DFT results

| compound | space group | case | theory | remark | result | experiment |
|---|---|---|---|---|---|---|
| Al3PAsSb | P3m1 | at 8 GPa | PET-MAD-S 1.6 (machine-learned potential) | - | atomic volume 22 Å³ per atom | - |
| Nb2O5 | I4/mmm | - | HSE06@PBE | - | calculated electronic band gap 2.9 eV | Nb2O5 (U3O8 type): band gap = 3.3 eV |
| Zr3N2O3 | Cmc21 | - | DFT (PBE) | doubtful | directional harmonic mean hole mass ⟨1/m_h*⟩⁻¹ 1.836 m_e | - |
| ZrSiC2 | P3m1 | ordered, space group P3m1, 38% unlike pairs | DFT (PBE) | - | density ρ 4.421 g/cm^3; mean NN distance 1.981 angstrom; a-axis length 3.345 angstrom; c 22.23 angstrom | - |
| Sb | Pm-3m | - | DFT (PBE) | doubtful | density of states within about 0.2 eV of the Fermi energy 0.489 states/eV per atom | - |
| Hf2SSe3 | Cm | - | rev-vdW-DF2 | doubtful | electron band mass 0.45 m_e | - |
| In5GaSe6 | - | sheet, -0.75% biaxial strain in its plane | PBE0@PBE | - | calculated lowest direct band-gap energy E_dir 3.094 eV | - |
| Cs2CuBiCl6 | P4/mmm | - | PET-MAD-S 1.6 (machine-learned potential) | - | lowest optical phonon frequency at Γ (imaginary shown as negative) -104.0 cm-1 | - |
| Al5InAsSb5 | Cm | - | DFT (PBE) | - | ΔE_f -0.2 eV/atom | - |
| WVS2Se2 | P3m1 | same cell size and shape as WMoS2Se2 | DFT-LDA | - | DOS(E_F) 0.649 states/eV per atom; maximum spin magnetic moment on a single atom 0.000 Bohr magnetons | - |
| ordered SrZr0.5Ti0.5O3 | I4/m | biaxially strained by -3% in the (110) plane | DFT (PBEsol) | doubtful | directional harmonic mean hole mass ⟨1/m_h*⟩⁻¹ 2.146 m_e | - |
| ordered In0.5Ga0.5P | P3m1 | biaxially strained by -1.6% in the (0001) plane | GFN1-xTB (tight binding) | without LO-TO splitting | highest Γ-point phonon frequency 350 cm-1 | unstrained In0.5Ga0.5P (alloy, F-43m): highest zone-centre phonon = 372 cm⁻¹ (infrared transmission) |